hybrid DFT (HSE06) run on ordered Ga0.25Al0.75N (P3m1, no. 156), at 5 GPa finished: calculated direct band gap = 4.922 eV; vs measured: Ga0.25Al0.75N (alloy, wurtzite, P63mc): band gap 5.25 eV (film, 300 K, deep-UV photoluminescence)
hybrid DFT (HSE06) run on ZnAs (Pbca), at 16 GPa finished: calculated band gap = 0.7 eV; vs measured: ZnAs (Pbca) at ambient pressure: band gap 0.9 eV (diffuse reflectance)
DFT (PBEsol) run on Ge3Si11 (I-4m2, no. 119) finished: softest optical mode frequency at q = 0 (negative if unstable) = 68.09 cm-1, mean phonon thermal conductivity κph at a temperature of 300 K = 42.78 W/(m·K), κL perpendicular to c at room temperature = 52.27 W/(m·K), κl,avg (300 K, no isotope scattering) = 46.94 W/(m·K)
DFT (r2SCAN) run on Al3In2As5 (Imm2) finished: softest optical mode frequency at q = 0 (negative if unstable) = 52.85 cm-1
mBEEF run on FeRh2In (R-3m, no. 166), +1% biaxial strain in the (0001) plane (remark: not the ground state) finished: density of states N(E) averaged over approximately EF ± 0.4 eV = 0.651 states/eV per atom, largest atomic spin magnetic moment = 3.500 μ_B
PBEsol+D3 run on disodium peroxide (C2/m, no. 12) finished: atomic volume = 13 Å^3/atom; vs measured: NaO (P-62m): volume 12.48 Å³/atom (diffraction)
GAM run on ZrW3B4 (Pmm2, no. 25) finished: formation energy from the elements = -0.7 eV/atom
evGW0@r²SCAN run on macedonite (lead(II) titanate), -1% uniaxial strain along [100] finished: calculated band gap = 4.0 eV
DFT (LDA) run on AgPS (Pnma, no. 62), at 4.5 GPa finished: density of states N(E) averaged over approximately EF ± 0.4 eV = 0.074 states/eV per atom
DFT (r2SCAN) run on RbBaBi (P4/nmm) (remark: doubtful) finished: directionally averaged hole effective mass (harmonic mean) = 1.098 m₀
DFT (PBEsol) run on BeZn2SeTe2 (P6_3mc, no. 186), on the lattice of BeZn2STe2 (remark: without LO-TO splitting) finished: top zone-centre optical mode = 540 cm-1
MACE-MPA-0 (machine-learned potential) run on Hf4AlSiC2 (P-6m2, no. 187) finished: compression modulus = 150 GPa
DFT (r2SCAN) run on ScTiRe4 (F-43m, no. 216) finished: density of states N(E) averaged over approximately EF ± 0.2 eV = 0.916 states/eV per atom
DFT (r2SCAN) run on In4SnS3 (I4/mmm, no. 139) finished: formation energy from the elements = -0.4 eV/atom
DFT (r2SCAN) run on ordered Mg0.5Zn0.5Zr2 (P4/mmm, no. 123) finished: e-ph resistivity at room temperature (I ∥ ab) = 57.82 μΩ·cm, ρph(300 K) along c = 92.36 μΩ·cm, electron-phonon coupling parameter = 0.591, 300 K electron mean free path = 2.656 nm
vdW-DF3-opt1 run on MgCaTe2 (P4/mmm, no. 123) finished: formation energy from the elements = -1.3 eV/atom
DFT (PBEsol) run on Na3TlI4 (Cmmm, no. 65) (remark: doubtful) finished: electron effective mass = 0.46 m₀
DFT (r2SCAN) run on YGa2AlN4 (I-4, no. 82) finished: density = 5.132 g/cm³, average nearest-neighbor distance ⟨dNN⟩ = 1.970 Å, lattice constant a = 4.691 Å, c = 9.154 Å, Y-site bond length averaged over the 4 nearest neighbours = 2.217 Å
DFT (PBEsol) run on TiSn5In2O2 (I4/mmm, no. 139) finished: formation energy from the elements = -0.4 eV/atom
hybrid DFT (HSE06) run on RbPBr6 (C2/m), +3% biaxial strain in the (001) plane finished: atomic volume = 39 Å^3/atom
PBEsol+SOC run on ScNi4Ag (F-43m, no. 216), on the lattice of NdNi4Ag finished: calculated band gap = 0.0 eV
DFT (PBEsol) run on TiNb2Mo2N5 (P3m1, no. 156) finished: single-crystal elastic constant C33 = 747.4 GPa, single-crystal elastic constant C44 = 192.1 GPa, Poisson's ratio (Voigt–Reuss–Hill average) = 0.243, vL (polycrystal) = 8.734 km/s, polycrystalline transverse sound velocity = 5.090 km/s, Debye temperature (elastic) = 777.2 K
hybrid DFT (HSE06) run on Au2AgIn2Sn (P-4m2) finished: atomic volume = 23 Å^3/atom
DFT (r2SCAN) run on alpha-cristobalite germanium(IV) oxide (P4_12_12, no. 92), -1% biaxial strain in the (100) plane (remark: without LO-TO splitting) finished: top zone-centre optical mode = 947 cm-1; vs measured: unstrained GeO2 (rutile, P42/mnm): highest zone-centre phonon 870 cm⁻¹ (single crystal, nonpolarized backscattering Raman)
rMS-RPBEl run on NbCu2 (I4/mmm, no. 139) finished: density of states N(E) averaged over approximately EF ± 0.2 eV = 0.769 states/eV per atom
SevenNet-l3i5+D3(BJ) (machine-learned potential) run on AsOF (P-1, no. 2) finished: softest optical mode frequency at q = 0 (negative if unstable) = 83.47 cm-1
DFT (PBEsol) run on BaPb2O3 (Imma) finished: softest optical mode frequency at q = 0 (negative if unstable) = -69.44 cm-1, mean high-frequency relative permittivity = 5.405, mean long-wavelength refractive index = 2.325
PET-OMat-S (machine-learned potential) run on Ag4TiTe2S2 (C2, no. 5) finished: formation energy from the elements = -0.4 eV/atom
DFT (PBEsol) run on SrLaPt2Ga2 (P-3m1, no. 164) finished: atomic volume = 23 Å^3/atom
hybrid DFT (HSE06) run on NbAl (Pnma, no. 62) finished: atomic volume = 17 Å^3/atom
r²SCAN+D3(BJ) run on MgSc2Te4 (R-3m, no. 166) finished: formation energy from the elements = -1.3 eV/atom
SevenNet-0 (machine-learned potential) run on HfZr2VN4 (Pmmm, no. 47) finished: compression modulus = 255 GPa